DFT results

crystal	space group	system	method	remark	result	experiment
ZnSb2O6	P42/mnm	-	HSE06+D3	-	volume 11.1 Å³ per atom	volume = 11.19 Å³/atom (diffraction)
cubic perovskite cesium calcium chloride	Pm-3m	at the r2SCAN+rVV10 geometry	r²SCAN+rVV10 with independent particles and HSE06's gap, where absorption reaches 1 per μm	by direct transitions alone, 0.23 eV above the indirect gap	calculated optical gap 7.08 eV	-
antimony telluroiodide (SbTeI)	C2/m	-	RPBE	it relaxed far from the starting structure	volume 51.5 Å³ per atom	volume = 34.63 Å³/atom (diffraction)
barium tin sulfide BaSnS2	P2_1/c	-	vdW-DF2	it relaxed far from the starting structure	formation energy -1.51 eV per atom	-